First-principles data

With r2SCAN, we obtain for B12 F3 Mg5 Sc10 (P31m) a crystal density of 3.03 g/cc, an energy relative to the most stable decomposition products of 64 meV per atom, a cohesion energy of 5.25 eV per atom and a DOS(E<sub>F</sub>) of 0.48 per eV per atom.

With r²SCAN+D4, we obtain for 2H-molybdenum(IV) telluride a crystal density of 7.51 g/cc and an energy relative to the most stable decomposition products of -79 meV per atom. In the lab, it shows a density of 7.7 g/cm³.

Calculations on Al2 Ge1 Hf1 (I4/mmm) with r2SCAN yield a shear modulus of elasticity of 73 GPa and a Young's modulus of 182 GPa.

Calculations on O6 Se1 Zn3 (R-3) with HSE06 yield a computed VBM–CBM gap of 3.0 eV.

Calculations on hafnium diantimonide (P4/nmm) with r²SCAN+rVV10 yield an average volume per atom of 24 Å3/atom. In the lab, HfSb2 (Pnnm) shows a volume of 24.00 Å³/atom (diffraction).

Calculations on the (001) facet of ordered TiGe<sub>0.5</sub>Si<sub>1.5</sub> (Amm2) with r2SCAN yield a hydrogen adsorption energy calculated with the r²SCAN functional of -0.25 eV, an energy of adsorption of CO (r²SCAN meta-GGA) of -1.06 eV and an E<sub>ads</sub>(H) − E<sub>ads</sub>(CO) (r²SCAN) of 0.81 eV.

Calculations on Cd4MnTeSe4 (I-4) with r²SCAN+rVV10 yield an average volume per atom of 29 Å3/atom.

With r2SCAN, we obtain for Cs2 F4 Sr1 (Pbam) a magnetic moment of 0.0 μB per atom.

Calculations on As16 Au1 Co7 O48 (C2/m) with r²SCAN+U yield a ΔE<sub>f</sub> of -1.4 eV per atom.

With r²SCAN+rVV10, we obtain for Ag1 Cd2 S4 Tl1 (Pmn2<sub>1</sub>) a crystal density of 5.49 g/cc, an energy relative to the most stable decomposition products of 18 meV per atom and a cohesion energy of 3.05 eV per atom.

With HSEsol, we obtain for Ag4 Ga3 Mg8 Se16 Tl1 (P-4m2) a ΔE<sub>f</sub> of -0.9 eV per atom.

With HSE06+D3, we obtain for Cd5 Cl10 H2 Mn1 O2 (R-3m) a computed minimum vertical gap between the valence and conduction bands of 2.05 eV, a computed band gap in the presence of spin-orbit coupling of 1.95 eV, a crystal density of 4.07 g/cc and an energy relative to the most stable decomposition products of 59 meV per atom.

With r2SCAN, we obtain for the (111) surface of half-Heusler HfRhSb (F-43m) (remark: may be polar) a γ<sub>surf</sub> of 1.9 J/m^2.

With r2SCAN, we obtain for La1 N9 Ti6 (P-31m) an average volume per atom of 12 Å3/atom.

Calculations on In2 Se5 (C2) with r²SCAN+rVV10 yield a ΔE<sub>f</sub> of -0.4 eV per atom.

With HSE06, as a correction to r²SCAN+rVV10, we obtain for the (100) facet of F4 Hg2 O3 S1 (P2<sub>1</sub>/c) an IP (HSE06, most stable facet) of 9.22 eV and an electron affinity (EA) from the HSE06 hybrid functional of 6.02 eV.